Simulation summary

Crystal & Space group & Case & Method & Remark & Result & observed \\
\hline
K$_{2}$Cd(SeCN)$_{4}$·2H$_{2}$O & C2/c & - & r2SCAN+rVV10 & - & lattice vibrational free energy at 50 K 115 meV/atom; lattice vibrational free energy at 100 K 110 meV/atom; lattice vibrational free energy at 200 K 94 meV/atom; lattice vibrational free energy at 298 K 69 meV/atom; lattice vibrational free energy at 600 K -39 meV/atom; lattice vibrational free energy at 1000 K -231 meV/atom & - \\
SrHg$_{2}$O$_{2}$Cl$_{2}$ & P2$_{1}$/c & evaluated at temperature T = 300 K & DFT-r2SCAN & - & frequency at which the normalised accumulated lattice thermal conductivity reaches 50% 26 cm^-1; frequency at which the normalised accumulated lattice thermal conductivity reaches 90% 88 cm^-1 & - \\
Cr$_{2}$S$_{2}$IBr & Pmm2 & - & r2SCAN+rVV10 & without LO-TO splitting & top zone-centre optical mode 367 cm^-1 & - \\
MgZr(SO$_{4}$)$_{3}$ & R3c & holes & r2SCAN+SOC & The holes are so heavy that they may hop rather than move in bands, which the calculation assumes & (PF/τ)_max (300 K) 3.8 ×10¹⁰ W/(m K² s); (PF/τ)_max (600 K) 5.2 ×10¹⁰ W/(m K² s); (PF/τ)_max (900 K) 5.0 ×10¹⁰ W/(m K² s) & - \\
SnGe & F-43m & Sn 3d core level, reference: white tin, in space group 141 & DFT-r2SCAN & - & core-level binding energy referenced to the Fermi level 485.31 eV; core-level binding energy shift 0.41 eV; initial-state contribution to the core-level shift 0.14 eV; final-state contribution to the core-level shift 0.27 eV & - \\
SrBiBS$_{4}$ & C2/m & conduction electrons & r2SCAN+SOC & - & Seebeck coefficient α for a doping density of 1e+18/cm³ at 900 K -729 μV K⁻¹; Seebeck coefficient α for a doping density of 1e+19/cm³ at 900 K -531 μV K⁻¹; Seebeck coefficient α for a doping density of 1e+20/cm³ at 900 K -333 μV K⁻¹; Seebeck coefficient α for a doping density of 1e+21/cm³ at 900 K -140 μV K⁻¹ & - \\
CaRh$_{2}$Si$_{2}$ & I4/mmm & holes & HSE06+SOC & - & Seebeck coefficient α for a doping density of 1e+18/cm³ at 600 K 2 μV K⁻¹; Seebeck coefficient α for a doping density of 1e+19/cm³ at 600 K 2 μV K⁻¹; Seebeck coefficient α for a doping density of 1e+20/cm³ at 600 K 2 μV K⁻¹; Seebeck coefficient α for a doping density of 1e+21/cm³ at 600 K 1 μV K⁻¹ & - \\
cavoite (CaV$_{3}$O$_{7}$) & - & - & PBEsol+U & - & high-frequency dielectric constant ε$_{∞}$ 3.99; phonon contribution to the static permittivity 4.06; RI 2.00; birefringence 0.110; below-gap reflectance 0.111; electronic polarizability 17.1 Å³ per formula unit & - \\
Sr$_{5}$SeS$_{4}$ & C2/m & evaluated at temperature T = 300 K & r2SCAN+rVV10 & - & phonon frequency below which 50% of the heat is carried for a grain size of 100 nm 76 cm^-1; phonon frequency below which 90% of the heat is carried for a grain size of 100 nm 135 cm^-1 & - \\
lithium zinc germanate & Pc & - & DFT-r2SCAN & signs depend on the cell's orientation & r11 (ionic) -0.94 pm/V; r31 (ionic) 0.48 pm/V; r53 (ionic) 0.34 pm/V; r21 (ionic) 0.44 pm/V; r62 (ionic) 0.31 pm/V; r13 (ionic) -0.17 pm/V & - \\
Ba$_{3}$MgRu$_{2}$O$_{9}$ & P6$_{3}$/mmc & evaluated at temperature T = 600 K & DFT-r2SCAN & - & frequency at which the normalised accumulated lattice thermal conductivity reaches 50% 56 cm^-1; frequency at which the normalised accumulated lattice thermal conductivity reaches 90% 238 cm^-1 & - \\
CuBeGaSe$_{3}$ & Cm & conduction electrons & r2SCAN+SOC & - & (PF/τ)_max (300 K) 5.6 ×10¹⁰ W/(m K² s); (PF/τ)_max (600 K) 19 ×10¹⁰ W/(m K² s); (PF/τ)_max (900 K) 35 ×10¹⁰ W/(m K² s) & - \\
Cs$_{2}$NiP$_{2}$S$_{6}$ & P2$_{1}$/c & evaluated at temperature T = 300 K & r2SCAN+rVV10 & - & a-axis lattice thermal conductivity of a single 100 nm grain 1.6 W/m·K; intragranular κ$_{lat}$ along the b axis (grain size 100 nm) 0.51 W/m·K; c-axis κ$_{ph}$ within one 100 nm crystallite 0.86 W/m·K & - \\
CsAgAlF$_{6}$ & Pnma & - & DFT-HSE06 & - & high-frequency dielectric constant ε$_{∞}$ 2.46; RI 1.57; birefringence 0.181; below-gap reflectance 0.049; electronic polarizability 10.7 Å³ per formula unit & - \\
KNdSiS$_{4}$ & P2$_{1}$ & - & r2SCAN and r2SCAN+rVV10 & signs depend on the cell's orientation & electronic EO coefficient r$_{22}$^el -0.53 pm/V; electronic EO coefficient r$_{32}$^el 0.42 pm/V; electronic EO coefficient r$_{12}$^el 0.30 pm/V; electronic EO coefficient r$_{52}$^el -0.10 pm/V; electronic EO coefficient r$_{43}$^el 0.35 pm/V; electronic EO coefficient r$_{61}$^el 0.32 pm/V & - \\
SrZnSbF & P4/nmm & - & DFT-r2SCAN & - & root mean square atomic displacement (F, ∥ c, 298 K) 0.126 Å; square root of the mean-square displacement (MSD) of F along an axis normal to c at 298 K 0.113 Å & - \\
Ga(SO4)F & C2/c & - & DFT-r2SCAN & - & root-mean-square displacement of oxygen atoms along a at 298 K 0.103 Å; u$_{rms}$(O) along b at 298 K 0.089 Å; root mean square atomic displacement (O, ∥ c, 298 K) 0.102 Å; root-mean-square displacement of fluorine atoms along a at 298 K 0.110 Å; u$_{rms}$(F) along b at 298 K 0.099 Å; root mean square atomic displacement (F, ∥ c, 298 K) 0.110 Å & - \\
rhombohedral BiAlO$_{3}$ & - & - & DFT-r2SCAN & - & hole Fröhlich mass 2.2 m0; electron Fröhlich mass 0.39 m0 & - \\
Cu2CdGeSe2S2 & Fmm2 & - & DFT-r2SCAN & - & constant-volume specific heat capacity at 298 K 0.348 J g⁻¹ K⁻¹ & - \\
MgCdO$_{2}$ & Cm & evaluated at temperature T = 600 K & DFT-r2SCAN & - & a-axis lattice thermal conductivity of a single 100 nm grain 3.0 W/m·K; intragranular κ$_{lat}$ along the b axis (grain size 100 nm) 7.7 W/m·K; c-axis κ$_{ph}$ within one 100 nm crystallite 3.6 W/m·K & - \\
Hf$_{3}$O$_{3}$N$_{2}$ & Cm & - & DFT-r2SCAN & - & vibrational frequency with the highest IR intensity 448 cm^-1; highest infrared intensity among the vibrational modes 3973 km/mol; total IR intensity 11338 km/mol; ω$_{LO}$,max 800 cm^-1 & - \\
inverse Heusler Fe$_{2}$CoGe & - & - & DFT-r2SCAN & - & net spin moment 1.5 Bohr magnetons per atom & saturation moment per atom 1.25 μB (polycrystal, 5 K, SQUID magnetometry at 5 T) \\
GeNb2O6 & C2/c & holes & HSE06+SOC & - & Seebeck coefficient α for a doping density of 1e+18/cm³ at 300 K 617 μV K⁻¹; Seebeck coefficient α for a doping density of 1e+19/cm³ at 300 K 418 μV K⁻¹; Seebeck coefficient α for a doping density of 1e+20/cm³ at 300 K 224 μV K⁻¹; Seebeck coefficient α for a doping density of 1e+21/cm³ at 300 K 63 μV K⁻¹ & - \\
MgFeV(P$_{2}$O$_{7}$)$_{2}$ & P1 & evaluated at temperature T = 600 K & r2SCAN+U & - & lattice thermal conductivity (κ$_{l}$) along [100] 2.1 W/m·K; κ$_{L}$ along b 1.8 W/m·K; c-axis lattice thermal conductivity 1.6 W/m·K & - \\
zinc metatitanate & Cmc2$_{1}$ & - & DFT-r2SCAN & - & hole Fröhlich mass 2.1 m0; electron Fröhlich mass 4.0 m0 & - \\
Li$_{8}$TaNb$_{7}$O$_{24}$ & R3 & conduction electrons & HSE06+SOC & - & Seebeck coefficient α for a doping density of 1e+18/cm³ at 300 K -712 μV K⁻¹; Seebeck coefficient α for a doping density of 1e+19/cm³ at 300 K -514 μV K⁻¹; Seebeck coefficient α for a doping density of 1e+20/cm³ at 300 K -320 μV K⁻¹; Seebeck coefficient α for a doping density of 1e+21/cm³ at 300 K -153 μV K⁻¹ & - \\
ScAsS$_{3}$ & Pnma & conduction electrons & r2SCAN+SOC & The undoped crystal's own electrons and holes change the coefficient by 10 μV/K or more up to 10¹⁸ per cm³ at 900 K, and the second set's often at heavier doping and lower temperature too. Those values hang on the gap, and on giving electrons and holes the same relaxation time. r2SCAN usually makes a gap too narrow. HSE06 gives these bands a gap of 1.58 eV & (PF/τ)_max (300 K) 23 ×10¹⁰ W/(m K² s); (PF/τ)_max (600 K) 35 ×10¹⁰ W/(m K² s); (PF/τ)_max (900 K) 42 ×10¹⁰ W/(m K² s) & - \\
monoclinic lithium iron silicate & P2$_{1}$/c & evaluated at temperature T = 300 K & r2SCAN+U & - & lattice thermal conductivity (κ$_{l}$) along [100] 10 W/m·K; κ$_{L}$ along b 8.0 W/m·K; c-axis lattice thermal conductivity 7.4 W/m·K & - \\
Cu$_{2}$Ga$_{2}$Te$_{3}$S & C2 & evaluated at temperature T = 300 K & r2SCAN+rVV10 & - & phonon frequency below which 50% of the heat is carried for a grain size of 100 nm 48 cm^-1; phonon frequency below which 90% of the heat is carried for a grain size of 100 nm 90 cm^-1 & - \\
CdBe4Te5 & I-4m2 & at 300 K & r2SCAN+rVV10 & - & phonon frequency below which 50% of the heat is carried for a grain size of 100 nm 80 cm^-1; phonon frequency below which 90% of the heat is carried for a grain size of 100 nm 124 cm^-1 & - \\
CdZn4S5 & P3m1 & holes & HSE06+SOC & - & Seebeck coefficient α for a doping density of 1e+18/cm³ at 900 K 629 μV K⁻¹; Seebeck coefficient α for a doping density of 1e+19/cm³ at 900 K 431 μV K⁻¹; Seebeck coefficient α for a doping density of 1e+20/cm³ at 900 K 237 μV K⁻¹; Seebeck coefficient α for a doping density of 1e+21/cm³ at 900 K 97 μV K⁻¹ & - \\
B1 lead telluride & - & - & DFT-r2SCAN & - & bandgap temperature coefficient dE_g/dT at 300 K 0.03 meV/K; band gap ZPR -14 meV; total bandgap shift (zero-point + thermal) at 300 K -4 meV; ΔE$_{g}$ (0 K → 300 K) 10 meV; average electronic contribution to the dielectric constant 23.50 & electronic permittivity 32.6 (rock-salt) \\